PBE run on cubic ordered Mn3Al0.5Ga0.5C [Fm-3m, cubic], ferromagnetic (111) sheets with alternating magnetization finished: net magnetic moment μ = 0.0 μ_B/atom
PBEsol run on sulvanite-type copper vanadium selenide finished: crystallographic density D_x = 5.487 g/cm³, mean NN distance = 2.364 Å, lattice parameter a = 5.526 Å, mean bond length between the Se site and its 4 nearest neighbours = 2.374 Å [measured: a = 5.569 Å (powder)]
PET-MAD-S 1.6 (machine-learned potential) run on tetragonal Mg5Cd2O7 [I4/mmm, tetragonal], under biaxial strain of -3% in the (001) plane finished: atomic volume = 10 A^3/atom
PBE run on orthorhombic Ga2AlAs3 [Imm2, orthorhombic] finished: crystallographic density D_x = 4.568 g/cm³, mean NN distance = 2.484 Å, lattice parameter a = 4.065 Å, lattice parameter b = 12.19 Å, unit-cell edge length c = 5.741 Å, mean bond length between the As site and its 4 nearest neighbours = 2.488 Å
rSCAN run on cubic KNaTiF6 [F-43m, cubic] (remark: doubtful: it includes the strain energy of another functional's geometry) finished: E_f = -3.5 eV per atom
SevenNet-0 (machine-learned potential) run on tetragonal Pb2HfSnO6 [P4/mmm, tetragonal] finished: atomic volume = 14 A^3/atom
PET-OMAD-S (machine-learned potential) run on GeSi5 [I-4m2], at 1 GPa finished: atomic volume = 20 A^3/atom
HSE03 run on rhombohedral Rb2Cs2PBr [R-3m, rhombohedral], fixed Rb2Cs2PCl cell (remark: doubtful: the step to a band edge, which was taken from another method's bands, may not hold here) finished: calculated band gap = 0.4 eV